Calculations on BaSrZr2As4 (P-6m2) (1 + 1 superlattice) with SevenNet-0 (machine-learned potential) yield an incompressibility of 57 GPa.
With PET-OMat-S (machine-learned potential), we obtain for cubic RbBaP (F-43m) an E_form of -0.6 eV/atom.
Calculations on monoclinic RbGdSeS (P2/m) with MACE-MPA-0 (machine-learned potential) yield an atomic volume of 30 A^3/atom.
With DFT-PBEsol, we obtain for PtSnO (Pca21) an atomic volume of 16 A^3/atom.
Calculations on tetragonal CaCdSi2O6 (P4/mmm) (1 + 1 superlattice) with DFT-PBEsol yield a static relative permittivity of 25.
Calculations on tetragonal VZnCd2 (P4/mmm) with PET-OMat-S (machine-learned potential) yield an atomic volume of 18 A^3/atom.
With DFT-r2SCAN, we obtain for orthorhombic Ag5Pd5Sn2 (Pmmm) (1 + 1 superlattice) (remark: doubtful: two programs disagree under PBEsol) a spectral reflectance at 589 nm of 66.52 %, a k (589 nm) of 3.763 and a real refractive index (193 nm) of 1.320.
With DFT-PBEsol, we obtain for hexagonal SrAgBi (P6_3mc) a unit-cell parameter a of 4.884 Å, a ρ_calc of 7.933 g/cm^3, a mean NN distance of 3.015 Å and an average distance between Ag and its 3 nearest neighbours of 2.877 Å.
Calculations on orthorhombic MgIrRuCoC (Pmm2) (4 + 4 superlattice) with MACE-MPA-0 (machine-learned potential) yield an atomic volume of 12 A^3/atom.
Calculations on TaWRh4Ni2 (Amm2) (1 + 1 superlattice) with WC yield a density of electronic states g(E) within roughly 0.4 eV on either side of the Fermi level of 0.648 states/eV per atom.
Calculations on Y2SnGe (Amm2) (3 + 3 superlattice) with DFT-r2SCAN yield a density of electronic states g(E) within roughly 0.4 eV on either side of the Fermi level of 0.494 states/eV per atom.
With OFR2, we obtain for orthorhombic VCrW6 (Pmmn) (2 + 2 superlattice) (remark: doubtful: it includes the strain energy of another functional's geometry) an E_form of 0.0 eV/atom.
Calculations on a 2D form of Te2Se with r2SCAN+rVV10 (remark: doubtful) yield an ionization energy of 5.8 eV.
With DFT-r2SCAN, we obtain for monoclinic PdAgAuSe (C2/m) (2 + 2 superlattice) an atomic volume of 19 A^3/atom.
Calculations on Fe2Ni5Pd5 (Pmmm) (1 + 1 superlattice) with EAM (force field) yield an atomic volume of 13 A^3/atom.
Calculations on chalcopyrite CuBSe2 with GW (G0W0@r2SCAN) yield a strong-absorption edge at α = 10 × 10⁴ cm⁻¹ of 3.072 eV, a spectral reflectance at 589 nm of 27.22 %, a real refractive index (589 nm) of 3.182, a k (589 nm) of 0.000, a real refractive index (193 nm) of 2.679 and a k (193 nm) of 1.541.
With HSE06+D3, we obtain for orthorhombic CuC2N3 (Cmcm) (remark: doubtful: two programs disagree under rev-vdW-DF2) a unit-cell parameter a of 3.610 Å. Experiment gives it a = 3.563, b = 6.111, c = 15.259 Å (293 K, powder X-ray diffraction, on the paper's own axes).
Calculations on tetragonal CoNiAu2Cu2In2 (P-4m2) (1 + 1 superlattice) with DFT-PBEsol (remark: not the ground state) yield an atomic volume of 15 A^3/atom.
With rSCAN, we obtain for orthorhombic MoPtPd (Imm2) a density of electronic states g(E) within roughly 0.4 eV on either side of the Fermi level of 0.622 states/eV per atom.
With PET-OMat-S (machine-learned potential), we obtain for rhombohedral CsGeI3 an atomic volume of 46 A^3/atom. When CsGeI3 (R3m) is measured, the volume is 42.79 Å³/atom (293 K, diffraction).
With DFT (LDA), we obtain for NbMoN2 (P63/mmc) a density of electronic states g(E) within roughly 0.4 eV on either side of the Fermi level of 0.296 states/eV per atom.
Calculations on tetragonal MgNbFeCo (P4/nmm) (1 + 1 superlattice) with DFT-PBEsol yield an atomic volume of 13 A^3/atom.
With DFT-r2SCAN, we obtain for cubic Cu3FeS4 (P-43m) a net magnetic moment μ of 0.4 μB per atom.
Calculations on tetragonal Y2TaNbO8 (I-4) (1 + 1 superlattice) with DFT-HSE06 yield a median optical excitation energy of 10.17 eV.